Calculated properties

Formula, Space group, Case, Theory, Remark, Result, expt.
zinc-blende ZnSe, -, "under biaxial strain of +3.6% in the (001) plane, other dimensions fixed", rev-vdW-DF2, -, conduction-band effective mass 0.07 m0, "unstrained ZnSe (zincblende, F-43m): electron mass 0.145 m_e (300 K)"
SnTiSrBaO6, F-43m, lattice fixed to that of BaSrZrSnO6, RPBE, -, computed electronic band gap 2.50 eV, -
tetragonal PbTiO3, P4mm, -1% biaxial strain in the (001) plane, PET-OMat-S (machine-learned potential), doubtful: it relaxed to a cell whose proportions differ from the given one's by over 8%, cell volume per atom 14.0 Å³/atom, "unstrained PbTiO3 (P4mm): volume 12.67 Å³/atom (158 K, diffraction)"
ordered BaAl2As0.5P1.5, P21, under uniaxial strain of -1.5% in the [100] direction, r2SCAN+D3(BJ)+SOC, -, computed minimum direct band gap 1.379 eV, -